Calculated properties

We ran r²SCAN+rVV10 on Ga2PN (P-4m2, no. 115) (P = 2 GPa) and found that its calculated band gap Eg is 0.0 eV.
Experimentally, SiC (4H, P63mc) at ambient pressure has a band gap of 3.27 eV (298 K). When 4H-SiC (P6_3mc, no. 186) (P = 5 GPa) is calculated with HSE06 hybrid DFT, the calculated band gap Eg is 3.2 eV.
In the lab, unstrained HfSiO4 (amorphous) shows a band gap of 6.0 eV. We ran DFT (PBE) on HfSiO4 (F-43m, no. 216) ((001) biaxial strain, ε = -0.75%) and found that its calculated band gap Eg is 4.8 eV.
When In4Al2As3Sb3 (C2, no. 5) is calculated with r2SCAN meta-GGA, the calculated band gap Eg is 0.6 eV.
We ran DFT (PBEsol) on LiMg2Pt (Fm-3m) (+1% biaxial strain in the (001) plane, other dimensions held) and found that its calculated band gap Eg is 0.0 eV.
We ran AM05 on ordered LiTa0.5Nb0.5Se3 (R3, no. 146) and found that its calculated band gap Eg is 0.3 eV.
We ran DFT-LDA on an ultrathin sheet of Hf2VSnS8 and found that its calculated band gap Eg is 0.0 eV.
We ran DFT-LDA on ordered Mg0.5Zn0.5Se (P3m1, no. 156) (ordered P3m1 structure with 38% unlike-atom pairs) and found that its calculated band gap Eg is 1.6 eV.
When CdSn5S6 (Pm, no. 6) ((010) biaxial strain, ε = +1.5%) is calculated with r2SCAN meta-GGA, the calculated band gap Eg is 0.7 eV.
Experimentally, LiTaO3 (R3c) has an optical gap of 4.64 eV (single crystal, optical absorption). When LiNbO3-type LiTaO3 is calculated with r2SCAN meta-GGA, the calculated band gap Eg is 3.9 eV.
When ZnCuO2 (P4/mmm, no. 123) (cell parameters taken from ZnCdO2) is calculated with r2SCAN meta-GGA, the calculated band gap Eg is 0.0 eV.
In experiments on unstrained TiB (Pnma), the band gap is 0 eV (a metal, no gap). When TiB (Pnma, no. 62) (+6.75% shear deformation between [001] and [010]) is calculated with revTPSS, the calculated band gap Eg is 0.0 eV.